Relaxed structures from a DFT study of interstitial N in InP (F-43m)

They can include metastable forms and reference structures, such as a clean host or a free molecule. Learned potentials proposed many of the starting structures, and made any amorphous part.

A periodic cell (In27NP27, charge +2, atomic moments summing to 0.6 μB), relaxed in r2SCAN+rVV10 with forces of up to 0.47 eV/Å left:
55
Lattice="-8.8286 0 8.8286 0 8.8286 8.8286 -8.8286 8.8286 0" pbc="T T T"
In -8.818 8.816 0.004
In -2.924 5.869 2.998
In -5.904 8.842 3.001
In -8.777 11.728 2.991
P -4.426 4.38 4.404
P -7.334 7.266 4.359
P -10.361 10.297 4.368
In -8.754 8.862 5.628
In -2.94 2.957 5.88
In -5.852 5.876 5.88
In -2.926 8.812 5.894
In -8.816 14.697 5.895
N -10.211 7.325 6.454
P -7.343 4.382 7.322
P -4.404 7.335 7.344
P -7.388 10.244 7.292
P -13.271 10.294 7.312
P -10.303 13.226 7.344
P -10.508 7.127 7.981
In -2.936 5.877 8.81
In -5.877 8.827 8.765
In -8.836 11.739 8.764
In -14.723 11.755 8.825
In -8.594 5.632 9.081
In -12.076 9.013 9.079
P -4.436 10.328 10.219
P -7.341 13.194 10.214
P -7.316 7.392 10.327
P -16.173 10.274 10.306
P -10.268 10.264 10.295
P -13.231 13.216 10.274
P -10.301 16.171 10.277
P -10.31 4.335 10.378
P -13.309 7.3 10.4
In -2.96 8.86 11.662
In -5.888 11.773 11.729
In -8.8 14.681 11.663
In -8.837 8.806 11.813
In -11.785 11.746 11.75
In -14.69 14.672 11.76
P -7.353 10.307 13.216
P -10.229 13.183 13.153
P -13.28 16.261 13.162
P -10.285 7.334 13.266
P -13.217 10.288 13.263
P -16.159 13.236 13.257
In -11.804 14.669 14.395
In -5.937 8.822 14.703
In -8.836 11.735 14.709
In -14.676 11.785 14.726
P -10.278 10.276 16.183
P -13.138 13.325 16.155
P -16.184 16.175 16.182
In -11.737 11.771 17.616
In -14.704 14.72 17.624

A periodic cell (In64NP64, charge +2, atomic moments summing to 0.6 μB), relaxed in r2SCAN+rVV10 with forces of up to 0.39 eV/Å left:
129
Lattice="-11.7714 0 11.7714 0 11.7714 11.7714 -11.7714 11.7714 0" pbc="T T T"
In -2.949 5.882 2.965
In -11.78 14.712 2.963
P -7.315 7.304 4.348
P -4.426 4.4 4.418
P -10.358 10.339 4.359
P -13.264 13.237 4.415
In -8.757 8.892 5.622
In -2.949 2.944 5.89
In -5.857 5.894 5.89
In -11.774 11.807 5.889
In -5.892 11.766 5.893
In -11.772 17.658 5.893
N -10.221 7.362 6.447
P -7.342 4.395 7.341
P -7.417 10.239 7.327
P -13.284 10.324 7.331
P -16.201 13.24 7.346
P -4.404 7.355 7.357
P -10.307 13.252 7.356
P -13.249 16.18 7.354
P -10.491 7.179 7.978
In -17.672 8.835 8.84
In -5.879 8.828 8.797
In -20.597 11.763 8.838
In -14.757 11.796 8.843
In -8.843 11.77 8.794
In -17.645 14.689 8.841
In -11.781 14.723 8.828
In -5.891 14.707 8.819
In -14.708 17.653 8.827
In -8.833 17.658 8.825
In -8.613 5.639 9.101
In -12.076 9.037 9.096
P -16.192 10.296 10.312
P -10.281 10.299 10.331
P -4.434 10.306 10.277
P -19.133 13.24 10.312
P -13.247 13.237 10.295
P -7.365 13.218 10.273
P -16.185 16.18 10.296
P -10.305 16.182 10.293
P -13.247 19.128 10.292
P -10.329 4.346 10.4
P -13.329 7.323 10.415
P -7.323 7.391 10.357
In -2.955 8.834 11.736
In -8.833 14.699 11.737
In -8.84 8.821 11.838
In -17.659 11.773 11.784
In -11.799 11.791 11.8
In -5.892 11.774 11.762
In -14.721 14.706 11.774
In -2.951 14.717 11.769
In -17.62 17.631 11.81
In -11.778 17.656 11.753
In -11.776 5.882 11.85
In -14.78 8.855 11.859
In -20.57 14.663 11.851
P -19.135 10.297 13.245
P -10.286 13.231 13.231
P -4.425 13.245 13.231
P -13.245 16.185 13.232
P -7.344 16.16 13.194
P -10.308 19.129 13.223
P -16.186 19.152 13.239
P -13.272 22.1 13.194
P -13.263 4.397 13.268
P -16.209 7.329 13.264
P -10.301 7.353 13.285
P -13.248 10.307 13.273
P -7.354 10.311 13.253
P -22.097 13.228 13.262
P -16.184 13.239 13.253
P -19.115 16.181 13.274
In -8.81 17.645 14.631
In -11.792 20.631 14.63
In -17.638 8.845 14.698
In -11.779 8.834 14.744
In -5.898 8.826 14.721
In -20.585 11.793 14.702
In -14.719 11.79 14.745
In -8.836 11.768 14.726
In -2.955 11.778 14.7
In -17.639 14.707 14.742
In -11.786 14.684 14.677
In -5.893 14.715 14.704
In -20.594 17.649 14.744
In -14.739 17.645 14.683
P -10.242 16.138 16.112
P -13.296 19.204 16.118
P -13.247 7.351 16.195
P -16.189 10.297 16.197
P -10.298 10.3 16.198
P -19.13 13.24 16.199
P -7.36 13.247 16.181
P -13.23 13.257 16.204
P -22.078 16.181 16.194
P -16.172 16.197 16.2
P -19.128 19.13 16.197
P -16.199 22.083 16.173
In -11.817 17.621 17.36
In -14.706 8.833 17.658
In -11.773 11.764 17.663
In -5.903 11.769 17.653
In -20.6 14.723 17.659
In -8.838 14.682 17.667
In -14.678 14.756 17.674
In -17.668 17.654 17.661
In -20.603 20.598 17.669
In -14.774 20.604 17.662
P -13.244 10.3 19.134
P -10.299 13.23 19.137
P -16.171 13.258 19.117
P -19.131 16.183 19.133
P -13.146 16.287 19.127
P -22.074 19.126 19.131
P -16.204 19.13 19.137
P -19.13 22.073 19.131
In -11.772 8.827 20.595
In -14.716 11.776 20.591
In -11.758 14.707 20.59
In -14.732 17.671 20.593
P -13.253 13.263 22.053
P -16.182 16.176 22.052
P -19.136 19.128 22.069
P -22.076 22.071 22.067
In -11.775 11.788 23.511
In -17.654 17.655 23.514
In -20.602 20.605 23.532

A periodic cell (In27NP27, atomic moments summing to 0.5 μB), relaxed in r2SCAN+rVV10 with forces of up to 0.25 eV/Å left:
55
Lattice="-8.8286 0 8.8286 0 8.8286 8.8286 -8.8286 8.8286 0" pbc="T T T"
In -8.832 8.826 0.027
In -2.813 0.058 2.851
In -5.873 2.942 2.936
In -8.78 5.861 2.93
In -2.937 5.876 2.945
In -5.88 8.822 2.944
In -8.826 11.748 2.941
P -4.411 4.4 4.415
P -7.34 7.338 4.418
P -10.266 10.3 4.431
In -8.803 2.922 5.906
In -11.591 5.753 5.947
In -5.879 5.872 5.895
In -8.806 8.815 5.89
In -2.934 8.827 5.896
In -11.805 11.727 5.88
In -5.872 11.761 5.891
In -8.9 14.679 5.932
P -13.302 10.204 7.286
P -7.33 4.386 7.374
P -10.255 7.349 7.393
P -4.405 7.342 7.361
P -7.353 10.297 7.367
P -10.379 13.2 7.392
In -11.772 2.944 8.827
In -14.701 5.88 8.822
In -8.816 5.852 8.835
In -11.805 8.807 8.802
In -5.867 8.831 8.816
In -14.673 11.749 8.834
In -8.853 11.761 8.825
In -11.816 14.705 8.882
P -10.295 4.394 10.309
P -13.242 7.336 10.305
P -7.412 7.405 10.252
P -16.168 10.291 10.301
P -10.368 10.308 10.274
P -4.403 10.291 10.297
P -7.338 13.208 10.272
P -10.25 16.145 10.279
P -13.323 13.291 10.383
In -8.889 8.853 11.747
In -6.151 5.898 11.815
In -11.803 11.797 11.779
P -12.785 15.95 13.054
P -10.302 7.345 13.249
P -7.411 10.33 13.188
P -10.207 13.163 13.217
P -13.238 10.285 13.25
P -16.266 13.177 13.312
N -14.353 16.161 13.386
In -6.149 8.816 14.734
P -10.293 10.289 16.202
P -13.226 13.239 16.175
P -16.27 16.126 16.253

A periodic cell (In27NP27, charge +3), relaxed in HSE06 with forces of up to 0.50 eV/Å left:
55
Lattice="-8.8286 0 8.8286 0 8.8286 8.8286 -8.8286 8.8286 0" pbc="T T T"
In -11.777 8.792 2.996
In -6.048 8.97 2.995
In -3.274 6.22 3.165
In -8.77 11.631 3.637
P -4.388 4.351 4.367
P -7.423 7.391 4.41
P -10.397 10.121 4.676
In -5.836 5.957 5.761
In -2.977 8.773 5.797
In -11.75 5.851 5.937
In -11.786 11.782 5.963
In -8.842 14.682 5.956
In -8.821 8.701 6.092
In -5.773 11.737 6.081
P -7.358 4.489 7.154
P -4.394 7.33 7.328
P -13.257 10.228 7.338
P -7.328 10.251 7.431
P -10.304 13.221 7.412
P -10.321 7.23 7.52
In -5.694 3.183 8.486
In -0.252 8.558 8.553
In -2.967 5.871 8.838
In -8.822 11.738 8.847
In -8.699 5.821 8.853
In -11.762 8.844 8.868
In -5.841 8.777 8.85
In -2.872 11.627 8.854
In -5.898 14.664 8.875
P -7.996 2.21 9.667
P -9.575 3.681 10.137
P -7.313 7.309 10.338
P -13.415 7.507 10.282
P -4.373 10.244 10.337
P -10.305 10.294 10.314
P -13.274 13.208 10.304
P -7.375 13.218 10.311
P -10.317 16.155 10.334
N -16.395 10.377 11.051
In -8.816 8.818 11.716
In -5.891 11.74 11.714
In -11.775 11.757 11.764
In -14.707 14.679 11.812
In -8.822 14.686 11.778
P -10.238 7.312 13.217
P -13.275 10.332 13.25
P -7.339 10.261 13.182
P -10.331 13.246 13.22
P -13.221 16.118 13.281
P -16.045 13.261 13.467
In -5.892 8.808 14.646
In -8.808 11.757 14.581
P -10.313 10.279 16.037
P -16.127 16.158 16.182
P -13.126 13.228 16.342

A periodic cell (In27NP27, charge +2, net moment 1 μB), relaxed in HSE06 with forces of up to 0.22 eV/Å left:
55
Lattice="-8.8286 0 8.8286 0 8.8286 8.8286 -8.8286 8.8286 0" pbc="T T T"
In -11.754 8.806 2.989
In -6.043 8.947 3.032
In -3.28 6.201 3.155
In -8.759 11.655 3.629
P -4.389 4.333 4.362
P -7.416 7.362 4.428
P -10.392 10.143 4.683
In -5.846 5.92 5.772
In -3.003 8.762 5.773
In -11.75 5.855 5.935
In -11.797 11.778 5.988
In -8.84 14.712 5.971
In -8.824 8.694 6.083
In -5.77 11.74 6.067
P -7.358 4.462 7.143
P -4.405 7.32 7.319
P -13.277 10.255 7.367
P -7.328 10.251 7.423
P -10.305 13.235 7.412
P -10.311 7.218 7.531
In -5.802 3.131 8.589
In -0.178 8.745 8.586
In -5.846 8.768 8.847
In -2.842 11.617 8.839
In -8.825 11.742 8.841
In -5.911 14.681 8.847
In -8.699 5.762 8.859
In -2.95 5.902 8.85
In -11.771 8.839 8.856
P -7.925 2.057 9.71
P -9.514 3.592 10.081
P -7.322 7.293 10.327
P -13.419 7.5 10.283
P -4.371 10.242 10.321
P -10.311 10.294 10.309
P -13.269 13.236 10.288
P -7.377 13.23 10.302
P -10.291 16.215 10.291
N -16.357 10.357 11.197
In -8.815 8.814 11.708
In -5.898 11.732 11.699
In -11.794 11.77 11.75
In -14.696 14.687 11.817
In -8.84 14.721 11.75
P -10.246 7.303 13.199
P -13.273 10.33 13.239
P -7.345 10.263 13.181
P -10.338 13.263 13.193
P -13.211 16.139 13.28
P -16.046 13.289 13.481
In -8.84 11.761 14.57
In -5.885 8.819 14.661
P -10.368 10.27 15.964
P -16.15 16.194 16.186
P -13.124 13.227 16.343

A periodic cell (In27NP27, charge +1, net moment 2 μB), relaxed in HSE06 with forces of up to 0.27 eV/Å left:
55
Lattice="-8.8286 0 8.8286 0 8.8286 8.8286 -8.8286 8.8286 0" pbc="T T T"
In -5.895 5.87 0.042
In -8.818 8.808 0.022
In -2.716 0.191 2.789
In -5.897 2.943 2.978
In -8.796 5.864 2.984
In -2.965 5.864 2.973
In -5.896 8.812 2.978
In -8.834 11.75 2.954
P -4.434 4.396 4.448
P -7.349 7.335 4.457
P -10.266 10.321 4.495
In -8.806 2.892 5.934
In -0.113 5.842 5.945
In -5.896 5.862 5.931
In -8.798 8.811 5.925
In -2.96 8.814 5.925
In -11.832 11.745 5.926
In -5.895 11.74 5.916
In -11.546 5.703 6.075
P -13.312 10.201 7.321
P -7.354 4.375 7.399
P -4.43 7.338 7.394
P -10.27 7.375 7.435
P -7.372 10.302 7.411
P -10.394 13.207 7.429
In -5.893 8.814 8.842
In -2.947 11.761 8.841
In -8.831 5.838 8.865
In -11.831 8.814 8.856
In -14.703 11.734 8.859
In -8.873 11.765 8.864
In -11.84 14.708 8.907
P -10.318 4.387 10.332
P -13.263 7.33 10.337
P -7.434 7.399 10.297
P -16.188 10.272 10.329
P -10.382 10.31 10.312
P -4.437 10.299 10.314
P -7.366 13.209 10.319
P -10.254 16.137 10.302
P -13.333 13.271 10.399
In -6.173 5.842 11.8
In -8.929 8.838 11.779
In -11.832 11.78 11.814
P -12.638 15.89 12.945
P -7.408 10.282 13.216
P -10.34 7.336 13.274
P -13.26 10.275 13.284
P -16.28 13.177 13.342
P -10.24 13.157 13.253
N -14.182 16.111 13.354
In -6.109 8.79 14.755
P -10.303 10.269 16.221
P -13.26 13.225 16.21
P -16.259 16.099 16.239

A periodic cell (In27NP27, charge +3), relaxed in DD-RSH-CAM with forces of up to 0.76 eV/Å left:
55
Lattice="-8.8286 0 8.8286 0 8.8286 8.8286 -8.8286 8.8286 0" pbc="T T T"
In -11.777 8.792 2.994
In -6.053 8.976 2.983
In -3.257 6.204 3.14
In -8.771 11.63 3.643
P -4.381 4.349 4.361
P -7.423 7.398 4.406
P -10.399 10.114 4.681
In -5.833 5.958 5.754
In -11.75 5.852 5.937
In -11.786 11.781 5.965
In -8.839 14.682 5.958
In -8.822 8.696 6.097
In -5.768 11.738 6.085
P -7.361 4.495 7.152
P -4.393 7.329 7.328
P -13.259 10.225 7.339
P -7.327 10.251 7.429
P -10.305 13.223 7.413
P -10.324 7.226 7.526
In -5.702 3.179 8.488
In -0.246 8.566 8.559
In -5.841 8.777 8.85
In -8.822 11.737 8.845
In -11.796 14.699 8.843
In -8.703 5.818 8.861
In -11.761 8.845 8.868
In -2.87 11.631 8.86
In -5.899 14.662 8.875
P -8.003 2.214 9.672
P -9.579 3.684 10.148
P -7.313 7.311 10.338
P -13.416 7.508 10.279
P -4.374 10.245 10.337
P -10.304 10.296 10.315
P -13.278 13.204 10.304
P -7.377 13.217 10.311
P -10.315 16.157 10.336
N -16.403 10.381 11.053
In -8.818 8.818 11.716
In -5.892 11.74 11.713
In -11.776 11.757 11.764
In -14.708 14.678 11.81
In -8.822 14.686 11.779
P -10.236 7.305 13.212
P -13.278 10.332 13.246
P -7.339 10.262 13.181
P -10.332 13.247 13.22
P -13.22 16.117 13.279
P -16.039 13.262 13.469
In -11.804 8.771 14.621
In -5.892 8.807 14.644
In -8.808 11.758 14.581
P -10.316 10.282 16.037
P -16.123 16.161 16.184
P -13.122 13.231 16.346

A periodic cell (In27NP27, charge +2, net moment 1 μB), relaxed in DD-RSH-CAM with forces of up to 0.32 eV/Å left:
55
Lattice="-8.8286 0 8.8286 0 8.8286 8.8286 -8.8286 8.8286 0" pbc="T T T"
In -11.754 8.805 2.986
In -6.045 8.948 3.023
In -3.263 6.184 3.13
In -8.763 11.658 3.637
P -4.382 4.331 4.356
P -7.417 7.366 4.424
P -10.395 10.136 4.688
In -5.843 5.92 5.766
In -3.005 8.759 5.766
In -11.75 5.855 5.935
In -11.798 11.777 5.99
In -8.837 14.712 5.972
In -8.825 8.688 6.088
In -5.764 11.741 6.072
P -7.36 4.467 7.141
P -4.404 7.318 7.319
P -13.281 10.254 7.369
P -7.328 10.25 7.422
P -10.305 13.237 7.413
P -10.313 7.213 7.537
In -5.808 3.13 8.594
In -0.175 8.754 8.591
In -5.845 8.767 8.846
In -2.84 11.618 8.845
In -8.825 11.741 8.839
In -5.912 14.679 8.845
In -8.701 5.76 8.866
In -11.77 8.841 8.855
In -11.778 14.731 8.854
P -7.929 2.062 9.718
P -9.517 3.595 10.091
P -7.323 7.296 10.327
P -13.419 7.5 10.278
P -4.373 10.243 10.321
P -10.311 10.296 10.309
P -13.27 13.235 10.288
P -7.379 13.23 10.302
P -10.288 16.218 10.291
N -16.361 10.362 11.203
In -8.816 8.815 11.708
In -5.899 11.732 11.698
In -11.794 11.771 11.749
In -8.841 14.721 11.749
In -14.696 14.687 11.814
P -10.244 7.296 13.193
P -13.278 10.331 13.234
P -7.345 10.264 13.182
P -10.339 13.264 13.193
P -13.21 16.138 13.278
P -16.039 13.29 13.484
In -8.841 11.761 14.572
In -5.885 8.818 14.659
P -10.374 10.27 15.961
P -16.149 16.197 16.188
P -13.119 13.229 16.348

A periodic cell (In27NP27, charge +1, net moment 2 μB), relaxed in DD-RSH-CAM with forces of up to 0.35 eV/Å left:
55
Lattice="-8.8286 0 8.8286 0 8.8286 8.8286 -8.8286 8.8286 0" pbc="T T T"
In -5.893 5.869 0.044
In -8.817 8.807 0.022
In -2.724 0.19 2.793
In -5.895 2.945 2.977
In -8.797 5.864 2.986
In -2.964 5.863 2.972
In -5.897 8.812 2.978
In -8.832 11.751 2.955
P -4.433 4.398 4.449
P -7.349 7.335 4.457
P -10.265 10.322 4.497
In -8.802 2.888 5.934
In -0.116 5.84 5.946
In -5.896 5.862 5.932
In -8.798 8.81 5.926
In -2.959 8.815 5.926
In -11.832 11.745 5.925
In -5.892 11.738 5.917
In -11.553 5.708 6.069
P -13.309 10.199 7.319
P -7.353 4.374 7.4
P -4.429 7.337 7.392
P -10.27 7.375 7.436
P -7.372 10.302 7.411
P -10.398 13.207 7.431
In -5.891 8.814 8.841
In -2.95 11.762 8.84
In -8.829 5.839 8.867
In -11.83 8.813 8.857
In -14.699 11.732 8.857
In -8.873 11.765 8.863
In -11.841 14.71 8.911
P -10.318 4.387 10.332
P -13.263 7.331 10.339
P -7.432 7.402 10.298
P -16.187 10.273 10.327
P -10.384 10.313 10.312
P -4.439 10.301 10.312
P -7.367 13.209 10.319
P -10.254 16.138 10.305
P -13.333 13.269 10.397
In -6.17 5.84 11.797
In -8.932 8.839 11.777
In -11.832 11.783 11.816
P -12.646 15.889 12.943
P -7.404 10.28 13.212
P -10.339 7.337 13.274
P -13.259 10.274 13.283
P -16.278 13.179 13.345
P -10.237 13.156 13.256
N -14.188 16.112 13.353
In -6.107 8.79 14.756
P -10.302 10.269 16.223
P -13.261 13.228 16.208
P -16.257 16.095 16.238
